Computed values

AlAsLaP [Cm] / r2SCAN / calculated minimum direct band gap: 0.444 eV
Ag4Ge2S4SeTe [Cm] / GW (G0W0@r2SCAN) / calculated minimum direct band gap: 1.304 eV
AsGa6Sb5 [C222] / HSE06 / calculated minimum direct band gap: 0.715 eV
CuNbO3 (copper niobium oxide) [C2/m] / HSE06 / calculated minimum direct band gap: 2.344 eV; vs experiment: smallest direct gap = 2.09 eV (powder, diffuse reflectance)
Zr3TiO8 (zirconium titanium oxide) [P-43m], +1.2% (001) biaxial strain / MN15-L / calculated minimum direct band gap: 4.405 eV
SnSiO3 [P2/c] / HSE06 / calculated minimum direct band gap: 3.476 eV
Pb2Hg2S3Te [R3m] / HSE06 / calculated minimum direct band gap: 1.154 eV
Al2AsBN2 [P3m1] / HSE12s / calculated minimum direct band gap: 1.406 eV / direction-averaged hole mass mh (harmonic mean): 0.312 mₑ